{"formula": "Sc-Ni-Zn compound Sc3NiZn2", "sg": "P4/mmm", "case": "(101) facet, 12.3 Å film", "xc": "HISS", "work function [eV]": 3.1}
{"formula": "Li6S2Se", "sg": "I4/mmm", "xc": "DFT (r2SCAN)", "theoretical band gap [eV]": 3.6}
{"formula": "La-In-Ga compound La3In2Ga2", "sg": "C2/m", "case": "(010) facet, 4.1 Å film", "xc": "optB88-vdW", "work function [eV]": 2.8}
{"formula": "scandium manganese silicide (ScMnSi)", "sg": "P4/nmm", "case": "(100) facet, 3.7 Å film", "xc": "DFT-PBEsol", "density of states within about 0.2 eV of the Fermi level [states/eV per atom]": 0.642, "spin polarisation near the Fermi level [%]": -46.61, "largest spin moment on one atom [μB]": 1.939}
{"formula": "Mo2Si5C7", "sg": "R3m", "case": "P substituting for Si (site 4 of 5), 20% P", "xc": "DFT-PBEsol", "density of states within about 0.4 eV of the Fermi level [states/eV per atom]": 0.279}
{"formula": "rubidium mercury tin sulfide (Rb2Hg3Sn2S8)", "sg": "P-1", "xc": "HISS+SOC", "theoretical band gap [eV]": 3.2, "experiment": "Rb2Hg3Sn2S8 (monoclinic): band gap = 2.4 eV"}
{"formula": "β-Mn-type Mo3Al2C", "case": "point defect Cd_Al, 1 in 8", "xc": "MS1", "remark": "doubtful: it includes the strain energy of another functional's geometry", "substitution energy [eV]": 0.9}
{"formula": "K6InTe4Cl", "sg": "P6_3mc", "xc": "r²SCAN+D3(BJ)-ATM", "theoretical widest gap near the Fermi level [eV]": 2.572, "theoretical gap between filled and empty levels [eV]": 2.572}
{"formula": "Y-Cu-Zn-Ga compound Y4Cu2ZnGa", "sg": "R-3m", "xc": "r²SCAN+SOC", "density of states within about 0.4 eV of the Fermi level [states/eV per atom]": 0.705}
{"formula": "Pd-Au compound PdAu2", "sg": "R-3m", "case": "(11-20) facet, 7.1 Å film", "xc": "DFT (r2SCAN)", "mean distance to the nearest neighbour [Å]": 2.745, "distance between the film's outermost nuclei [Å]": 5.666, "shortest distance between two atoms [Å]": 2.670}
{"formula": "Nb2Ni2GeSi", "sg": "Pmc2_1", "case": "(010) facet, 7.1 Å film", "xc": "hybrid DFT (HSE06)", "work function [eV]": 4.2}
{"formula": "ZnInNO", "sg": "Pca2_1", "case": "(100) facet, 5.9 Å film", "xc": "r²SCAN+D3(BJ)-ATM", "surface energy [J/m2]": 1.3}
{"formula": "Sr8S2TeSe5", "sg": "Immm", "xc": "hybrid DFT (HSE06)", "volume [Å³/atom]": 31}
{"formula": "Pt-Pd-Al compound Pt8PdAl2", "sg": "C2/m", "case": "(100) facet, 13.3 Å film", "xc": "DFT-PBEsol", "surface energy [J/m2]": 2.1}
{"formula": "chromium gold selenide (CrAuSe4)", "sg": "P2/m", "xc": "hybrid DFT (HSE06)", "theoretical widest gap near the Fermi level [eV]": 0.576, "theoretical gap between filled and empty levels [eV]": 0.576, "largest spin moment on one atom [μB]": 3.121}
{"formula": "Zr-Au-Cu compound ZrAuCu4", "sg": "F-43m", "case": "point defect V_Zr[0], 24-atom cell, from the pure elements", "xc": "DFT-PBEsol", "formation energy [eV]": 3.5}
{"formula": "Mo-Cr compound Mo3Cr", "sg": "P4/mmm", "case": "(110) facet, 4.3 Å film", "xc": "DFT (r2SCAN)", "mean distance to the nearest neighbour [Å]": 2.440, "distance between the film's outermost nuclei [Å]": 2.020, "shortest distance between two atoms [Å]": 2.399}
{"formula": "palladium gallium phosphide (Pd5GaP)", "sg": "P4/mmm", "case": "point defect Zn_Ga, 1 in 4", "xc": "BEEF-vdW", "substitution energy [eV]": 0.4}
{"formula": "Ni-Al compound Ni2Al5", "sg": "C2/c", "case": "(001) facet, 9.9 Å film", "xc": "DFT-PBEsol", "theoretical band gap [eV]": 0.0}
{"formula": "Sb2SeTe2", "sg": "P2_1/m", "xc": "HSE06+D3", "theoretical smallest direct gap [eV]": 0.596, "experiment": "Sb2SeTe2 (alloy, R-3m): band gap = 0.24 eV (300 K, infrared transmission)"}
{"formula": "platinum palladium silicide (Pt6Pd4Si5)", "sg": "C2", "case": "point defect Ni_Pt (site 5 of 6), 1 in 12", "xc": "BEEF-vdW", "remark": "doubtful: it includes the strain energy of another functional's geometry", "substitution energy [eV]": 0.5}
{"formula": "In3PSb2", "sg": "P-3m1", "case": "point defect In_i[0], 24-atom cell", "xc": "hybrid DFT (HSE06)", "density of states within about 0.4 eV of the Fermi level [states/eV per atom]": 0.356}
{"formula": "beta-W-type Nb3In", "case": "point defect Ga_Nb, 1 in 24", "xc": "r²SCAN+SOC", "remark": "doubtful: it includes the strain energy of another functional's geometry", "substitution energy [eV]": -0.4}
{"formula": "Ca-Cd-Bi compound Ca2CdBi2", "sg": "Cmc2_1", "case": "(100) facet, 4.7 Å film", "xc": "HSE03+SOC", "electron affinity [eV]": 3.7}